First-principles data

According to DFT-PBEsol, hexagonal NbKO2 (P63/mmc) (remark: without LO-TO splitting) has a top optical phonon of 661 cm-1.

At the DFT-PBEsol level, cubic CeO2 (at 2.5 GPa) (remark: without LO-TO splitting) shows a top optical phonon of 444 cm-1. In experiments on CeO2 (cubic fluorite, Fm-3m) at ambient pressure, the highest zone-centre phonon is 462 cm⁻¹ (powder, Raman spectroscopy).

At the SevenNet-0 (machine-learned potential) level, rhombohedral Sb (R-3m) (+1% biaxial strain in the (0001) plane) (remark: without LO-TO splitting) shows a top optical phonon of 132 cm-1. When unstrained Sb (rhombohedral beta-phase (grey arsenic type), R-3m) is measured, the highest zone-centre phonon is 149.2 cm⁻¹ (Raman spectroscopy).

According to DFT-PBEsol, cubic SnAuNa2 (F-43m) (remark: without LO-TO splitting) has a top optical phonon of 202 cm-1.

At the PET-OMAD-S (machine-learned potential) level, nickeline (NiAs) (P63/mmc) (remark: without LO-TO splitting) shows a top optical phonon of 295 cm-1.

At the PET-OMAD-S (machine-learned potential) level, wurtzite BeO (P63mc) (remark: without LO-TO splitting) shows a top optical phonon of 862 cm-1. In experiments on BeO (P63mc), the highest zone-centre phonon is 1097 cm⁻¹ (bromellite, Raman).

According to DFT-PBEsol, alpha-Sn (remark: without LO-TO splitting) has a top optical phonon of 184 cm-1. Experiment gives Sn (alpha (diamond cubic), Fd-3m) a highest zone-centre phonon of 196.7 cm⁻¹ (film, 300 K, Raman mapping).

According to DFT-PBEsol, orthorhombic PdCa2O3 (Immm) (remark: without LO-TO splitting) has a top optical phonon of 742 cm-1.

At the DFT-r2SCAN level, hcp Zn (P63/mmc) (at 8 GPa) (remark: without LO-TO splitting) shows a top optical phonon of 176 cm-1. Measurements on Zn (hcp, P63/mmc) at ambient pressure find a highest zone-centre phonon of 4.57 THz (80 K, Γ3+ mode).

At the EAM (force field) level, trigonal Al3CuCo (P3m1) (remark: without LO-TO splitting) shows a top optical phonon of 319 cm-1.

According to DFT-PBEsol, InAlP2 (P3m1) (on the lattice of GaAlP2) (remark: without LO-TO splitting) has a top optical phonon of 478 cm-1.

At the rigid-ion Morse (force field) level, rhombohedral CaMgO2 (R-3m) (remark: without LO-TO splitting) shows a top optical phonon of 622 cm-1.

At the PET-OMAD-S (machine-learned potential) level, tetragonal HgMg2SeTe2 (I-4m2) (remark: without LO-TO splitting) shows a top optical phonon of 271 cm-1.

According to DFT-PBEsol, delta-TiH2 (Fm-3m) (at 6 GPa) (remark: without LO-TO splitting) has a top optical phonon of 1362 cm-1.

At the PET-OMat-S (machine-learned potential) level, TaNbSi2 (Fm-3m) (remark: without LO-TO splitting) shows a top optical phonon of 255 cm-1.

According to DFT-PBEsol, NaCl (at 4 GPa) (remark: doubtful; without LO-TO splitting) has a top optical phonon of 223 cm-1. As measured, NaCl (Fm-3m) has a highest zone-centre phonon of 164 cm⁻¹ (film, far-infrared transmission).